DFT results

Formula & Symmetry & Case & Theory & Remark & Result & expt. \\
\hline
trigonal antimony trioxide (Sb$_{2}$O$_{3}$) & P$\bar{3}$m1 & - & AM05 & - & cell volume per atom 14.3 A^3/atom & Sb2O3 (Fd-3m): volume = 17.17 Å³/atom (diffraction) \\
trigonal TiMoS$_{3}$Se & P3m1 & - & optB88-vdW & - & D(E) averaged from about 0.4 eV below to about 0.4 eV above E$_{F}$ 0.278 states/eV per atom & - \\
orthorhombic Ca$_{2}$ScNbO$_{6}$ & Pmm2 & - & PBEsol & - & length of lattice vector a 3.941 Å; lattice parameter b 7.908 Å; lattice constant c 4.199 Å; crystal density 3.985 g/cc; average nearest-neighbor distance 2.004 Å & - \\
β-Mg3As2 & P-3m1 & +1% biaxial strain in the (10-10) plane & PBEsol & doubtful & static dielectric constant 24.8 & - \\
VZrCN & P4/mmm & - & PBE & doubtful & cell volume per atom 11.0 A^3/atom & - \\
LuZr & Cm & -2.4% uniaxial strain along [010] & PBEsol & - & distance from Zr to its farthest first-shell neighbor 3.367 Å; mean lateral strain ε$_{lat}$ 0.532 % & - \\
monoclinic GeC$_{3}$O$_{8}$ & C2 & uniaxial strain ∥ [100]: +2% & PBEsol & - & CBM effective mass 0.87 m0 & - \\
orthorhombic Ir$_{3}$Co & Cmmm & +0.75% biaxial strain parallel to (001) & PBE & - & magnetic moment 0.00 μ_B/atom & - \\
hexagonal MoPBr & P$\bar{6}$m2 & under an applied pressure of 6 GPa & LDA & - & D(E) averaged from about 0.2 eV below to about 0.2 eV above E$_{F}$ 0.744 states/eV per atom & - \\
rhombohedral B$_{2}$NP & R3m & - & PBE & doubtful: the gap is so narrow that the bands may be inverted & hole effective mass (harmonic mean over directions) 0.298 m0 & - \\
CsCl-type LaHg & - & +1.5% biaxial strain parallel to (001) & r2SCAN & - & D(E) averaged from about 0.2 eV below to about 0.2 eV above E$_{F}$ 1.404 states/eV per atom; mean magnitude of the group velocity on the Fermi surface 3.099 10⁵ m/s; energy relative to the unstrained structure 1.679 meV per atom; ⟨σ$_{∥}$⟩ (tension positive) 0.700 GPa & - \\
ilmenite-type magnesium metagermanate & - & - & PBE & - & mean electronic dielectric constant ε$_{∞}$ 3.628; mean long-wavelength refractive index 1.905; double refraction (n$_{e}$ − n$_{o}$) -0.091 & MgGeO3 (phase not stated): refractive index = 1.741 (at 589 nm, least principal value) \\
orthorhombic Al$_{3}$P$_{2}$As & Imm2 & - & LDA & - & ΔH$_{f}$ -0.56 eV per atom & - \\
Ge2SiN4 & P21/m & - & PBE & - & hole effective mass (harmonic mean over directions) 1.401 m0 & - \\
tetragonal HfWO$_{5}$ & I4mm & - & revPBE & doubtful & CBM effective mass 0.45 m0 & - \\
BiSbSeTe$_{2}$ & - & free-standing 2D crystal & PBE & - & length of lattice vector a 4.277 Å; average nearest-neighbor distance 3.033 Å; thickness d from the bottommost to the topmost atom 7.191 Å & - \\
orthorhombic Ge$_{2}$N$_{2}$O & Cmc2$_{1}$ & - & GW (G0W0 from PBE) & - & theoretical E$_{gap}$ 4.43 eV & - \\
orthorhombic HfCoNiSi$_{2}$ & Cccm & - & MACE-MPA-0 (machine-learned potential) & - & arithmetic mean of the Voigt and Reuss shear moduli 86.79 GPa; isotropic Young's modulus in the Voigt–Reuss–Hill (VRH) scheme 223.0 GPa & - \\
rhombohedral ordered LiTa$_{0.5}$Nb$_{0.5}$O$_{3}$ & R3 & - & PW91 & - & hole effective mass (harmonic mean over directions) 2.207 m0 & - \\
tetragonal YSc$_{2}$N$_{3}$ & I4/mmm & +2.4% biaxial strain parallel to (001) & PET-OMat-S (machine-learned potential) & without LO-TO splitting & top zone-centre optical mode 584 1/cm & - \\
rhombohedral ordered Mg$_{0.5}$Cd$_{0.5}$SnO$_{3}$ & R3 & uniaxial strain ∥ [0001]: +1.5% & r2SCAN & - & CBM effective mass 0.26 m0 & - \\
trigonal ordered ZnS$_{0.5}$Se$_{0.5}$ & P3m1 & (0001) in-plane biaxial strain of -4.5%, no out-of-plane cell relaxation & PBEsol & - & CBM effective mass 0.15 m0 & - \\
Ta3VSe8 & P3m1 & - & PBE+D3(BJ) & - & cell volume per atom 20.5 A^3/atom & - \\
trigonal Sc$_{2}$S$_{2}$Se & P$\bar{3}$m1 & - & PBE+D3(BJ) & - & bulk elastic modulus 28 GPa & - \\
monoclinic Bi$_{2}$Sb$_{4}$Se$_{2}$Te$_{7}$ & Cm & +1.5% biaxial strain parallel to (100) & PET-MAD-S 1.6+D3(BJ) (machine-learned potential) & - & energy relative to the unstrained structure 2.530 meV per atom; ⟨σ$_{∥}$⟩ (tension positive) 0.798 GPa & - \\
orthorhombic S$_{3}$O$_{4}$ & Pmmm & - & PBE+D3(BJ) & - & cell volume per atom 16.4 A^3/atom & - \\
rhombohedral K$_{4}$BeP$_{2}$ & R$\bar{3}$m & - & PBE & - & lowest optical phonon frequency at Γ (imaginary shown as negative) 55.00 1/cm & - \\
tetragonal Sr$_{2}$PtTeO$_{6}$ & I4/m & - & PW91+U & doubtful: the gap is so narrow that the bands may be inverted & hole effective mass (harmonic mean over directions) 0.051 m0 & - \\
zinc-blende BeSe & F-43m & - & PBE & without LO-TO splitting & top zone-centre optical mode 495 1/cm & BeSe (F-43m): highest zone-centre phonon = 501 cm⁻¹ (film, Raman scattering) \\
orthorhombic MnNi$_{2}$Ge$_{2}$ & Cmcm & -3% biaxial strain parallel to (100) & PET-MAD-S 1.6 (machine-learned potential) & doubtful & energy relative to the unstrained structure 9.220 meV per atom; ⟨σ$_{∥}$⟩ (tension positive) -3.197 GPa & - \\
monoclinic ordered In$_{0.4}$Ga$_{0.4}$Al$_{0.2}$P & C2 & Imm2 ordered phase & GFN1-xTB (tight binding) & - & cell volume per atom 23.5 A^3/atom & - \\
orthorhombic MnFe$_{2}$Co & Cmmm & +1.5% biaxial strain parallel to (100) & PET-OMat-S (machine-learned potential) & - & cell volume per atom 11.4 A^3/atom & - \\